First-principles data

According to DFT-PBEsol, PtPdNi2 [R-3m] has an incompressibility of 233 GPa.
According to DFT (LDA), a neutral Pt vacancy defect (Vac_Pt) in HfPtS₄ [No. 164] (24-atom cell, μi = μi(pure element)) (remark: doubtful: it includes the strain energy of another functional's geometry) has a ΔEf of 4.10 eV.
According to DFT-PBEsol, PdZn₃ (100) [No. 139] (d_slab = 5.5 Å) has a surface energy σ of 1.49 J/m2.
At the DFT (r2SCAN) level, Cd substituting for Pd (Cd_Pd) (site 1 of 3) in Pd₂Au₃Cu [No. 12] (1/12 substitution) shows a DOS within ~0.4 eV of EF of 0.352 states/eV per atom.
According to r²SCAN+SOC, a neutral Pd vacancy defect (Vac_Pd) (site 3 of 3) in Pd₅CuSn₂ [No. 55] (32-atom cell, μi = μi(pure element)) (remark: doubtful: it includes the strain energy of another functional's geometry) has a ΔEf of 1.34 eV.
According to DFT (r2SCAN), ordered Zr₀.₅Ti₀.₅Pd [No. 123] has a DOS within ~0.2 eV of EF of 0.814 states/eV per atom and a Fermi-surface average of vF of 4.105 10⁵ m/s.
According to DFT (r2SCAN), A15 Nb3Sn [Pm-3n] has a calculated density of 8.857 g cm⁻³, a ⟨dNN⟩ of 2.729 angstrom, a lattice parameter a of 5.302 angstrom and an average distance between Sn and its 12 nearest neighbours of 2.964 angstrom. Measurements on it find a density of 8.95 g/cm³ (Cr3Si type) and a = 5.289 Å.
According to rVV10, a freestanding sheet of ordered InSe₀.₇₅S₀.₂₅ [No. 6] (2-layer slab) (remark: doubtful) has a CBM depth below vacuum of 5.13 eV.